We ran r2SCAN meta-GGA on a (010) slab of zinc silicon phosphide (ZnSiP2) (space group Pca21, #29) and found that its ionization potential is 5.78 eV.
When silver aluminate (AgAlO2) (space group Pna21, #33) is calculated with r2SCAN meta-GGA, the volume is 12.7 Å³/atom. Measurements on AgAlO2 (Pna21) find a volume of 12.73 Å³/atom (diffraction).